Calculated properties

| formula | symmetry | case | experiment | method | remark | result |
|---|---|---|---|---|---|---|
| GaIn2P3 | Imm2, #44 | - | - | DFT (PBEsol) | - | ΔE_f -0.26 eV/atom |
| TiS | P4/nmm | - | TiS (R-3m): volume = 14.86 Å³/atom (diffraction) | PET-OMat-S (machine-learned potential) | doubtful: it relaxed to a cell whose proportions differ from the given one's by over 8% | V/N 16.0 A^3/atom |
| GaInCu2O4 | P-3m1, #164 | - | - | RPBE | doubtful | direction-averaged hole mass m_h (harmonic mean) 3.211 m_e |
| 4H-SiC | - | +2.4% [1-100] uniaxial strain | unstrained SiC (3C, F-43m): smallest direct gap = 6.0 eV (298 K) | PBE0@PBE | - | calculated direct band gap 4.964 eV |
| 1T-NbTe2 | P-3m1 | - | - | optB88-vdW | - | density of states N(E) averaged over approximately E_F ± 0.2 eV 0.703 states/eV per atom; mean magnitude of the group velocity on the Fermi surface 4.112 10⁵ m/s |
| MoWO6 | P4mm | +2.4% biaxial strain in the (110) plane | - | CHGNet 0.3.0 (machine-learned potential) | - | V/N 15.1 A^3/atom |
| Ge4ScBi3Te10 | Pm, #6 | - | - | DFT (PBEsol) | - | V/N 30.8 A^3/atom |
| 1T-CrSe2 | - | +1.5% equibiaxial strain in (0001), other strain components zero | - | rev-vdW-DF2 | - | density of states N(E) averaged over approximately E_F ± 0.2 eV 0.596 states/eV per atom; mean magnitude of the group velocity on the Fermi surface 3.683 10⁵ m/s; spin polarization near E_F 68.50 %; largest atomic spin magnetic moment 2.519 Bohr magnetons; strain energy E_s 3.752 meV per atom; half-trace of the in-plane stress tensor (compression negative) 2.064 GPa |
| SnBi2PbO6 | R3, #146 | - | - | DFT (PBE) | - | ΔE_f -1.24 eV/atom |
| V2S3Se | P-6m2, #187 | +3% biaxial strain parallel to (0001) | - | PBE+D3(BJ) | - | calculated VBM–CBM gap 0.00 eV |
| SnMgCu2S4 | P-3m1, #164 | P = 6 GPa | - | SCAN | - | density of states N(E) averaged over approximately E_F ± 0.2 eV 0.448 states/eV per atom |
| Si5C | P3m1 | - | - | MACE-MPA-0 (machine-learned potential) | - | V/N 17.0 A^3/atom |
| Pt2Sn2S7Se | P3m1, #156 | - | - | DFT (LDA) | - | calculated VBM–CBM gap 0.34 eV |
| SiIn | I-4m2, #119 | - | - | DFT (PBE) | - | density of states N(E) averaged over approximately E_F ± 0.2 eV 0.498 states/eV per atom; mean magnitude of the group velocity on the Fermi surface 10.05 10⁵ m/s |
| MgGeSi2O7 | C2, #5 | - | - | DFT (PBE) | - | direction-averaged hole mass m_h (harmonic mean) 2.858 m_e |
| Sb2SeTe2 | - | nanosheet | - | DFT (r2SCAN) | - | valence band maximum below the vacuum level 5.04 eV |
| Ag6O2ClI | P4/mmm, #123 | - | - | MACE-MPA-0 (machine-learned potential) | without LO-TO splitting | highest optical phonon frequency at Γ 373 cm-1 |
| MgO2 | R-3m, #166 | +1.8% shear, axes [1-100] and [0001] | MgO2 (Pa-3): optical gap = 4.41 eV (nanostructure, UV-Vis absorption) | HSE06@PBE | - | calculated VBM–CBM gap 4.56 eV |
| Pd2Ni2Co | R3m, #160 | at the lattice parameters of CoNi2Cu2 | - | DFT (r2SCAN) | - | magnetic moment per atom 0.77 μB/atom |
| GaInSc2O6 | R3, #146 | R3 ordering, 100% unlike pairs | - | DFT (PBE) | - | V/N 11.8 A^3/atom |
| RbTiSSe | Pmm2 | - | - | hybrid DFT (HSE06) | - | largest atomic spin magnetic moment 0.804 Bohr magnetons |
| AlCo2Ir | Immm, #71 | - | - | DFT (PBEsol) | - | first-shell Al bond distance (max.) 2.490 Å |
| Ga3PAs2 | P3m1, #156 | uniaxial [1-100] strain of -3%, laterally clamped | - | optB88-vdW | - | direction-averaged hole mass m_h (harmonic mean) 0.159 m_e |
| cubic TiCaO3 | - | - | TiCaO3 (orthorhombic perovskite, Pnma): smallest direct gap = 3.5 eV (Gamma-Gamma, approximate) | GW (G0W0 from LDA) | - | calculated direct band gap 3.883 eV |
| ZnCdTe2 | P3m1, #156 | uniaxial [1-100] strain of +1.6%, laterally clamped | - | bond-order (force field) | - | strain energy E_s 1.822 meV per atom; tension-positive uniaxial stress 1.138 GPa |
| half-Heusler TiPtSn | F-43m | +3% biaxial strain in the (001) plane | - | DFT (PBEsol) | - | lowest q = 0 optical phonon frequency ν_opt (minus sign if imaginary) 172.1 cm-1 |
| ZnMnCdS3 | Imm2, #44 | - | - | SCAN | - | largest atomic spin magnetic moment 4.225 Bohr magnetons |
| InSc4N5 | R-3m, #166 | +2.25% shear, axes [0001] and [1-100] | - | DFT (PBEsol) | - | direction-averaged hole mass m_h (harmonic mean) 0.384 m_e; strain energy E_s 2.197 meV per atom; shearing stress (τ) 2.728 GPa |
| MgNaAs | P63/mmc, #194 | - | - | DFT (PBE) | - | C33 14.06 GPa; C44 21.29 GPa; isotropic Poisson ratio (VRH) 0.232; longitudinal sound velocity v_l (polycrystalline) 4.121 km/s; transverse sound velocity v_t of the polycrystalline aggregate 2.434 km/s; θ_D from elastic constants 281.7 K |
| CaSr2O3 | P-3m1, #164 | -2.4% biaxial strain parallel to (0001) | - | DFT (PBE) | - | out-of-plane strain ε_⊥ for the (0001) orientation 1.416 % |
| La3Ir8Ag | R3m | +1.5% biaxial strain in the (0001) plane | - | DFT (PBEsol) | - | out-of-plane strain ε_⊥ for the (0001) orientation -1.195 % |
| C15 Ni2Zr | - | - | volume = 13.78 Å³/atom (diffraction) | DFT (PBE) | - | V/N 14.1 A^3/atom |